First-principles data

Compound & Symmetry & Case & Theory & Remark & Result & experiment \\
\hline
Sb$_{2}$Se$_{3}$ & #164 & - & r2SCAN+D3(BJ) & - & computed smallest direct gap 0.283 eV & Sb2Se3 (orthorhombic, Pnma): smallest direct gap 1.17 eV (298 K) \\
RbBrF$_{6}$ & #166 & under biaxial strain of +3% in the (10-10) plane, other dimensions fixed & TPSSh & - & computed smallest direct gap 5.028 eV & - \\
V2MoO8 & Cmm2 & - & LDA & - & computed smallest direct gap 0.971 eV & - \\
Sb$_{2}$Se$_{2}$Te & #166 & - & r2SCAN+SOC & - & computed smallest direct gap 0.315 eV & - \\
NaCaLaF$_{6}$ & #143 & biaxial ε$_{∥}$ = -1%, (0001) plane & HSE06 & - & computed smallest direct gap 9.750 eV & - \\
ZrSe$_{3}$ & #11 & uniaxial strain ε = +2% along [010] & HSE06+D3(BJ) & - & computed smallest direct gap 1.238 eV; energy relative to the unstrained cell 3.573 meV/atom; uniaxial stress, positive in tension 2.521 GPa & - \\
InAl$_{4}$SbAs$_{4}$ & #44 & - & sX-LDA & - & computed smallest direct gap 1.248 eV & - \\
CO$_{2}$ & #5 & biaxial ε$_{∥}$ = -1%, (001) plane & DD-r2SCANH & - & computed smallest direct gap 12.76 eV & - \\
t-ZrO$_{2}$ & - & uniaxial strain ε = +3% along [100] & HSE06 & - & computed smallest direct gap 5.657 eV & ZrO2 (tetragonal, P42/nmc): smallest direct gap 5.87 eV (film, nanostructure, 5 nm layers in Al2O3 nanolaminate, Al2O3 absorption subtracted, optical transmission and reflection) \\
wolframite InTaO4 & P2/c & - & r2SCAN+rVV10 & - & computed smallest direct gap 4.426 eV & - \\
K$_{2}$NiCl$_{4}$ & #123 & - & HSEsol & - & computed smallest direct gap 3.380 eV & - \\
NaLiZnSiSe$_{4}$ & #7 & - & DD-r2SCANH & - & computed smallest direct gap 4.277 eV & - \\
Rb$_{2}$CaMgF$_{6}$ & #225 & at 1.5 GPa & MS2 & - & computed smallest direct gap 7.614 eV & - \\
ordered Mg$_{0.5}$Zn$_{0.5}$O & #129 & at 8 GPa & rMS-RPBEl & - & computed smallest direct gap 3.377 eV & Mg0.5Zn0.5O (alloy, P63mc): band gap 4.5 eV (film) \\
InAl3N4 & Amm2 & -0.8% uniaxial strain along [100] & B1WC & - & computed smallest direct gap 3.087 eV & - \\
Ga$_{2}$Al$_{2}$PAs$_{3}$ & #25 & - & HISS & - & computed smallest direct gap 2.381 eV & - \\
Y$_{2}$ScInN$_{4}$ & #47 & at 2.5 GPa & AK13 & - & computed smallest direct gap 1.411 eV & - \\
GaAl$_{2}$N$_{3}$ & #164 & at 4 GPa & MS2 & - & computed smallest direct gap 4.612 eV & GaAl2N3 (alloy, P63mc): band gap 4.87 eV (film, optical transmittance and reflectance) \\
Hg$_{2}$Zn$_{3}$SSe$_{4}$ & #160 & biaxial ε$_{∥}$ = +3.6%, (11-20) plane & B3PW91 & - & computed smallest direct gap 0.776 eV & - \\
BaCaBeSb$_{2}$ & #36 & at 0.5 GPa & r2SCAN & - & computed smallest direct gap 0.604 eV & - \\
WMo3Te8 & Imm2 & - & optB88-vdW & - & computed smallest direct gap 0.952 eV & - \\
MgBeZnSe3 & P3m1 & - & HSE06 & - & computed smallest direct gap 3.220 eV & - \\
MgBeGe$_{2}$P$_{4}$ & #82 & biaxial ε$_{∥}$ = +1%, (110) plane & MS2 & - & computed smallest direct gap 1.654 eV & - \\
YScGe2O7 & C2 & -1.6% biaxial strain in the (001) plane & HSE06 & - & computed smallest direct gap 6.116 eV; energy relative to the unstrained cell 4.361 meV/atom; mean in-plane stress, positive in tension -3.369 GPa & - \\
Cu$_{2}$HgGeTe$_{2}$SSe & #8 & uniaxial strain ε = +1.2% along [001] & HSE06 & doubtful & computed smallest direct gap 0.507 eV & - \\
KInO2 & R-3m & on the lattice of KLuO2 & B3LYP & - & computed smallest direct gap 3.668 eV & - \\
Cd$_{4}$Zn$_{2}$S$_{3}$Se$_{3}$ & #156 & - & optB88-vdW & - & computed smallest direct gap 0.635 eV & - \\
Sn$_{3}$SeS$_{5}$ & #156 & - & HSE06+D3(BJ) & - & computed smallest direct gap 2.143 eV & - \\
Ti$_{2}$Pt$_{2}$SnSi & #160 & - & PBEsol & - & computed smallest direct gap 1.101 eV & - \\
2H-GeC & - & - & HSE06 & - & computed smallest direct gap 3.987 eV & - \\
MgTaRuIr & F-43m & - & HSEsol & - & computed smallest direct gap 0.360 eV; hole mass (harmonic mean over directions) 0.074 m_e & - \\
CsRbSe & #129 & at the lattice parameters of CsKSe & WC & - & computed smallest direct gap 1.905 eV & - \\